fluorite-type SnO2 / rSCAN (remark: doubtful: it includes the strain energy of another functional's geometry) / ΔE relative to the rutile structure 269.5 meV per atom
Rb (space group Im-3m) / GGA-PBEsol / V/N 86.2 Å³/atom; vs experiment: volume 88.56 Å³/atom (90 K, diffraction)
omega-phase Ti, pressure: 3 GPa / LAK / V/N 17.4 Å³/atom; vs experiment: Ti (P63/mmc) at ambient pressure: volume 17.66 Å³/atom (diffraction)
SnPb2S2Se (space group P-3m1, #164) / PET-OMAD-S (machine-learned potential) / V/N 25.9 Å³/atom